Simulation summary

As measured, CrLi2N3Sr (Pbca) has a volume of 12.65 Å³/atom (diffraction). We ran r²SCAN on CrLi2N3Sr (Pbca) and found that its atomic volume is 12.4 Å3/atom.
We ran r²SCAN on Au5Ba12O2 (C2/m) and found that its atomic volume is 40.7 Å3/atom.